Simulation summary

rhombohedral lanthanum metaborate (LaB3O6) (space group #167) | HSE06 hybrid DFT | calculated band-gap energy 7.19 eV
orthorhombic titanium vanadium oxide TiVO4 (space group #20) | HSE06 hybrid DFT | calculated band-gap energy 2.21 eV
orthorhombic magnesium mercury zinc oxide Mg2HgZnO4 (space group #31) | HSE06 hybrid DFT | calculated band-gap energy 2.23 eV
monoclinic Na2Sr4(O2)5 (space group #12) | r2SCAN meta-GGA | calculated band-gap energy 3.17 eV
rhombohedral titanium tantalum gold carbide Ti2TaAu3C2 (space group #166) | r2SCAN meta-GGA | calculated band-gap energy 0.00 eV
ilmenite-type calcium metastannate | HSE06 hybrid DFT | calculated band-gap energy 4.80 eV; vs measured: band gap 4.4 eV (powder, optical absorption)
tistarite (dititanium trioxide) | HSEsol | calculated band-gap energy 1.38 eV; vs measured: band gap 0.1 eV (corundum, approximate, low-temperature insulating phase)
orthorhombic ZnAlPSe (space group #31) | r²SCAN+rVV10 | calculated band-gap energy 2.36 eV
orthorhombic disilver sulfide (Ag2S) (space group #63) | r²SCANh | calculated band-gap energy 2.17 eV; vs measured: Ag2S (α): band gap 0.9 eV (bulk, approximate)
Co2TiSi4O12 (space group P-1) | r²SCAN+U+rVV10 | calculated band-gap energy 2.26 eV
rhombohedral lead bismuth sulfide PbBi2S4 (space group #166) | HSE06 with spin-orbit coupling | calculated band-gap energy 0.89 eV
tetragonal rubidium lithium zinc sulfide RbLiZnS2 (space group #119) | DD-r²SCANH with spin-orbit coupling | calculated band-gap energy 4.75 eV
orthorhombic tantalum tungsten oxide Ta2WO8 (space group #63) | HSE06 hybrid DFT | calculated band-gap energy 3.18 eV
PbHg6Al8Te20 (space group C2) | HSE06 hybrid DFT | calculated band-gap energy 1.41 eV
monoclinic lithium lead chloride Li2Pb3Cl8 (space group #12), spin-unpolarized | HSEsol | calculated band-gap energy 4.22 eV
monoclinic GaClF2 (space group #12) | HSE06+D3 | calculated band-gap energy 5.55 eV
hexagonal baria (BaO) (space group #194) | HSE06 hybrid DFT | calculated band-gap energy 3.48 eV; vs measured: BaO (NaCl structure, Fm-3m): band gap 3.98 eV (2 K, direct, at X)
monoclinic CsNaLiAlO3 (space group #9) | PBE0 | calculated band-gap energy 5.55 eV
trigonal BPO4NH3 (space group #143) | HSE06 hybrid DFT | calculated band-gap energy 8.01 eV
tetragonal magnesium boronitride (Mg3BN3) (space group #123) | r2SCAN meta-GGA | calculated band-gap energy 0.67 eV
orthorhombic strontium calcium copper nitride SrCa3Cu4N4 (space group #44) | HSE06 hybrid DFT | calculated band-gap energy 0.67 eV
trigonal nickel(II) pyrovanadate (Ni2V2O7) (space group #147) | HSE06 hybrid DFT | calculated band-gap energy 2.45 eV
tetragonal Ba2SrTa2O5N2 (space group #139) | HSE06 hybrid DFT | calculated band-gap energy 2.25 eV
monoclinic LiSrLaMg3N4 (space group #12) | HSE06 hybrid DFT | calculated band-gap energy 2.48 eV
tetragonal ytterbium molybdenum oxide Yb2Mo3O12 (space group #113) | HSE06 hybrid DFT | calculated band-gap energy 4.60 eV
orthorhombic K2SnCl4·H2O (space group #62) | HSE06 hybrid DFT | calculated band-gap energy 4.29 eV
Ca24PdSn3O32 (space group Pm-3m) | DD-r²SCANH with spin-orbit coupling | calculated band-gap energy 5.45 eV
Mg11Al6Ti6O32 (space group R32) | HSE06 hybrid DFT | calculated band-gap energy 5.27 eV
hexagonal WSi2N4 (space group #194) | HSE06 hybrid DFT | calculated band-gap energy 2.63 eV
tetragonal Cs3Cu2AlSn2S8 (space group #89) | HSE06 hybrid DFT | calculated band-gap energy 2.67 eV
tetragonal ZnAu2SiTe4 (space group #82) | HSE06 hybrid DFT | calculated band-gap energy 0.64 eV
rhombohedral Ca4Ag4BAs3S12 (space group #146) | HSE06 hybrid DFT | calculated band-gap energy 3.42 eV